First-principles data

Compound  Space group  System  Functional  Result  observed
orthorhombic CoBe2(0 1 0)  Cmcm  nonmagnetic calculation  r2SCAN  workfunction 5.00 eV  -
triclinic Cu2Mg(PO4)2  P1  -  r2SCAN+U  V/N 10.9 Å3/atom  -
orthorhombic Y3CBi(0 1 1)  Cmcm  -  r2SCAN  surface energy σ 0.94 J m-2  -
trigonal InGeTe3  P-31m  -  Boltzmann equation in r2SCAN+rVV10  proportion of κ_lat due to interband phonon tunnelling at 300 K (r2SCAN with vdW interactions) 5.89 %; lattice thermal conductivity anisotropy ratio κ_max/κ_min at 300 K (BTE, r2SCAN) 2.96; lowest directional κ_L at 300 K (r2SCAN, phonon BTE) 0.76 W m⁻¹ K⁻¹; mean fractional phonon linewidth ⟨Γ/ω⟩ at T = 300 K from vdW-corrected r²SCAN 2.7 %; average lattice thermal conductivity at 300 K from the Boltzmann transport equation with r2SCAN 1.75 W m⁻¹ K⁻¹  InGeTe3 (R-3): thermal conductivity = 1.083 W/(m K) (polycrystal, 300 K, less the electrons' part, total conductivity less the Wiedemann-Franz electronic part)
Ba2CaTeO6  Fm-3m  -  r2SCAN  enthalpy of formation -2.63 eV/atom  -
Ce2Pt3Al5  Cmc21  -  r2SCAN  V/N 18.6 Å3/atom  -
rhombohedral Cu3TaTe3S  R3m  -  BSE on r2SCAN  S K-edge XLD 0.28 Mb; Bethe-Salpeter exciton binding energy E_b of the first S 1s absorption peak 0.5 eV  -
cubic Zr4Pd2N  Fd-3m  -  r2SCAN  V/N 17.4 Å3/atom  -